BeSO4 [I-4]
functional: GGA-PBE
a-axis length: 4.606 Å
unit-cell parameter c: 6.976 Å
expt.: a = 4.493, c = 6.894 Å (tetragonal)

alpha-Ta5Si3 [I4/mcm]
functional: BLYP
a-axis length: 6.627 Å
unit-cell parameter c: 12.077 Å
expt.: a = 9.82 Å (T1, tetragonal)

beta-sodium disulfide
functional: PBE0
a-axis length: 4.477 Å
unit-cell parameter c: 10.273 Å
expt.: a = 4.494, c = 10.228 Å (β, Li2O2 type, X-ray diffraction)

MnP-type platinum silicide
functional: OFR2
a-axis length: 5.614 Å
b: 3.603 Å
unit-cell parameter c: 5.928 Å
expt.: a = 5.595, b = 3.603, c = 5.932 Å (diffraction, on the paper's own axes)

iridium disulfide [#62]
functional: rev-vdW-DF2
a-axis length: 19.933 Å
b: 3.593 Å
unit-cell parameter c: 5.656 Å
expt.: a = 19.791, b = 3.567, c = 5.624 Å (diffraction, on the paper's own axes)

YbAgGe [P-62m]
functional: revPBE
a-axis length: 7.249 Å
unit-cell parameter c: 4.311 Å
expt.: a = 7.05, c = 4.14 Å (hexagonal ZrNiAl-type, 300 K, diffraction)

Ba5(BO3)3F [#62]
functional: BEEF-vdW
a-axis length: 7.736 Å
b: 15.119 Å
unit-cell parameter c: 10.410 Å
expt.: a = 7.608, b = 14.83, c = 10.287 Å (293 K, diffraction, on the paper's own axes)

rock-salt potassium bromide [#225]
functional: GGA-PBE
a-axis length: 6.702 Å
expt.: a = 6.59 Å (rock salt, single crystal, X-ray diffraction)

LiH [Fm-3m]
functional: r²SCAN
a-axis length: 4.011 Å
expt.: a = 4.083 Å (298 K, X-ray diffraction)

CsInCl3 [#87]
functional: PBE0
a-axis length: 17.276 Å
unit-cell parameter c: 11.169 Å

kesterite copper zinc germanium selenide
functional: r²SCAN-L
a-axis length: 5.626 Å
unit-cell parameter c: 11.158 Å
expt.: a = 5.61 Å (X-ray diffraction)

Y5Sn3 [#193]
functional: r²SCAN
a-axis length: 8.958 Å
unit-cell parameter c: 6.600 Å
expt.: a = 8.902, c = 6.536 Å (precipitate in Ti alloy)